We ran PET-OMAD-S (machine-learned potential) on bcc niobium and found that its compression modulus is 147 GPa. Experiment gives Nb (Im-3m) a bulk modulus of 173.03 GPa (low-temperature limit). When Mg$_2$ZnO$_3$ (P$\bar{3}$m1) is calculated with PBE+D3, the computed E$_g$ (direct) is 2.910 eV. We ran GGA-PBEsol on Pb2HfTiO6 (I4mm) and found that its a-axis lattice constant is 5.656 Å, its cell length c is 8.186 Å, its theoretical density is 9.342 g/cm3 and its mean nearest-neighbour (NN) spacing is 2.059 Å. When TiRuO$_4$ (Cmmm) (+3% biaxial strain parallel to (100)) is calculated with GGA-PBE, the largest O–ligand distance in the first coordination shell is 2.093 Å and the out-of-plane strain normal to (100) is -0.985 %. When WCoNi$_2$ (F$\bar{4}$3m) is calculated with GGA-PBEsol, the theoretical density is 12.92 g/cm3, the mean nearest-neighbour (NN) spacing is 2.468 Å, the a-axis lattice constant is 5.700 Å and the W-site bond length averaged over the 8 nearest neighbours is 2.468 Å. We ran GGA-PBE on Ru$_2$Co$_4$InAl (R$\bar{3}$m) (in the unit cell of Fe$_2$Co$_4$InAl) and found that its mean nearest-neighbour (NN) spacing is 2.454 Å and its Ru-site bond length averaged over the 14 nearest neighbours is 2.698 Å. We ran GGA-PBE on LaNbO$_4$ (lanthanum niobate) (P$\bar{4}$m2) and found that its formation enthalpy is -2.8 eV/atom. When cubic perovskite barium titanate (-1.5% biaxial strain parallel to (110)) is calculated with GGA-PBEsol, the energy difference ΔE with respect to the unstrained lattice is 7.361 meV atom⁻¹ and the average in-plane stress (σ$_{xx}$ + σ$_{yy}$)/2 (tensile > 0) is -6.095 GPa. We ran HSE06@PBE on 3R-MoS2 (R3m) and found that its computed E$_g$ (direct) is 2.337 eV. When Ta2AsP (Imm2) (-1% biaxial strain in the (001) plane) is calculated with r²SCAN, the volume is 16 Å^3/atom. When IrNi$_3$Si$_4$ (Cc) (-0.8% [001] uniaxial strain) is calculated with GGA-PBEsol, the volume is 12 Å^3/atom. We ran LDA on ordered In$_{0.4}$Ga$_{0.6}$N (C2) and found that its electron band mass is 0.08 m_0. We ran r²SCAN+rVV10 on rhombohedral BiFe₂O₆Ti (R3) (remark: not the ground state) and found that its electronic DOS g(E$_F$) is 0.525 states/eV per atom, its spin polarization P close to the Fermi level is -100 % and its max. atomic spin moment m$_s$ is 3.917 μ_B. When TaCr2 (P63/mmc) is calculated with r²SCAN, the volume is 14 Å^3/atom. As measured, it has a volume of 14.11 Å³/atom (diffraction). We ran GGA-PBE on Na$_4$RuPtSb$_4$ (C2/m) (remark: without LO-TO splitting) and found that its highest Γ-point phonon frequency is 223 1/cm. When hedenbergite (CaFeSi$_2$O$_6$) (ferromagnetic (001) planes stacked antiferromagnetically) is calculated with HSE, the net magnetic moment μ is 0.0 μ_B/atom.